DFT results

When VPdPt in Fddd is calculated with PET-OMat-S (machine-learned potential), the bulk modulus is 207 GPa.
When La4In2O in I4/mmm is calculated with HSE, the bulk modulus is 56 GPa.
We ran PET-OMat-S (machine-learned potential) on La2CoAg in P21/m (remark: doubtful: it relaxed to a cell whose proportions differ from the given one's by over 8%) and found that its bulk modulus is 46 GPa.
When NiTe2 in Pa-3 (on the lattice of PdTe2) is calculated with PET-MAD-S 1.6 (machine-learned potential), the bulk modulus is 34 GPa. As measured, unstrained NiTe2 (P-3m1) has a bulk modulus of 53.3 GPa (synchrotron powder XRD at room temperature).
When TiV6Mn2 in C2/m is calculated with GGA-PBEsol, the bulk modulus is 209 GPa.
We ran CHGNet 0.3.0 (machine-learned potential) on Cu2Se in Pn-3m and found that its bulk modulus is 83 GPa.
When Nb2AuAl3 in R-3m is calculated with r²SCAN, the bulk modulus is 166 GPa.
We ran PET-OMat-S (machine-learned potential) on Nb5MnRh4 in P4/mmm (remark: doubtful: the cell is unstable against strain in DFT) and found that its bulk modulus is 209 GPa.
We ran GGA-PBEsol on Ti2InTe4 in P2/m (on the lattice of Zr2InTe4) and found that its bulk modulus is 20 GPa.
We ran PET-MAD-S 1.6 (machine-learned potential) on LiCdAlTe3 in Cm and found that its bulk modulus is 31 GPa.
When Ag8Ga in I4/mmm (on the lattice of Ag8Pb) is calculated with GGA-PBEsol, the bulk modulus is 75 GPa.
When LuFeSi in P4/nmm is calculated with MACE-MPA-0 (machine-learned potential), the bulk modulus is 135 GPa.
We ran r²SCAN on Ti2Zr2O in P4/mmm and found that its bulk modulus is 143 GPa.
We ran PET-MAD-S 1.6 (machine-learned potential) on LiGaSTe in Cc and found that its bulk modulus is 37 GPa.
When Ti6Sc2N in P-3m1 is calculated with HSE, the bulk modulus is 110 GPa.
When SrIn2SnO6 in R-3 is calculated with r²SCAN, the bulk modulus is 97 GPa.
When Ta3V4 in I4/mmm is calculated with MACE-MPA-0 (machine-learned potential), the bulk modulus is 174 GPa.
When Ta4Mo3 in P6/mmm is calculated with GGA-PBEsol, the bulk modulus is 232 GPa.
We ran MACE-MPA-0 (machine-learned potential) on D03 Fe3Ge and found that its bulk modulus is 187 GPa.
We ran PET-OMAD-S (machine-learned potential) on LiZnSeH in R-3m and found that its bulk modulus is 35 GPa.
We ran MACE-MPA-0 (machine-learned potential) on BaCrPO6 in P312 and found that its bulk modulus is 105 GPa.
When CaIn2SnO6 in R-3 is calculated with r²SCAN, the bulk modulus is 102 GPa.
When FePt3 in R-3m (on the lattice of MoPt3) is calculated with MACE-MPA-0 (machine-learned potential), the bulk modulus is 197 GPa.
When BeCdHgS3 in Cm is calculated with PET-MAD-S 1.6 (machine-learned potential), the bulk modulus is 68 GPa.
We ran SevenNet-l3i5 (machine-learned potential) on V5Al2C3 in R-3m and found that its bulk modulus is 171 GPa.
When InScGe2O7 in C2 is calculated with r²SCAN, the bulk modulus is 151 GPa.
When NbTiCo10 in R-3 is calculated with SevenNet-l3i5 (machine-learned potential), the bulk modulus is 156 GPa.
When La5Bi4Sb in Immm is calculated with PET-OMat-S (machine-learned potential), the bulk modulus is 47 GPa.
When O in P41212 is calculated with MACE-MPA-0+D3(BJ) (machine-learned potential), the bulk modulus is 6 GPa. Experiment gives O2 (γ, Pm-3n) a bulk modulus of 2.24 GPa (54 K, calculated from measured elastic constants).
We ran GGA-PBEsol on SrCaSSe in R3m and found that its bulk modulus is 53 GPa.
We ran vdW-DF2 on rhombohedral Po (remark: doubtful) and found that its bulk modulus is 34 GPa.
When Li3Nb2S11 in C2/c is calculated with PET-OMAD-S (machine-learned potential), the bulk modulus is 12 GPa.